[GW (G0W0@PBEsol)] RbPbI₂Br (No. 47), pressure: 8 GPa: theoretical smallest direct gap = 2.083 eV
[PBE+U] SrTlMnO₄ (No. 19): net spin moment = 0.3 μ_B/atom
[r2SCAN meta-GGA] CuBi₂O₆ (No. 136): density = 8.372 g/cm^3, average nearest-neighbour interatomic distance = 2.050 Å, cell length a = 4.808 Å, c-axis length = 9.912 Å, Cu-site bond length averaged over the 6 nearest neighbours = 2.038 Å
[DFT (PBE)] LiSbO₃ (No. 148), (112̄0) biaxial strain, ε = -4.5%: strain-induced change in total energy = 22.85 meV per atom, average in-plane stress (tensile positive) = -7.255 GPa
[DFT (PBE)] SnS, 2D sheet (remark: doubtful): conduction band minimum below the vacuum level = 4.3 eV
[r²SCAN+D3(BJ)] rock-salt HgTe (Fm-3m): average DOS within approximately ±0.2 eV of the Fermi level = 0.540 states/eV per atom, ⟨v_F⟩ = 8.069 10⁵ m/s, G_VRH = 20.37 GPa, E_Hill = 54.60 GPa, second-order elastic constant C11 = 92.49 GPa, second-order elastic constant C12 = 39.16 GPa [expt.: HgTe (F-43m): shear modulus 14.7 GPa, Young's modulus 39.4 GPa (290 K, Hill average from single-crystal stiffnesses)]
[LDA (VWN)] SnCuO₂ (No. 99), pressure: 3 GPa: theoretical band gap E_g = 0.0 eV
[DFT (PBE)] TaSi₇C₈ (No. 160): average volume per atom = 11 A^3/atom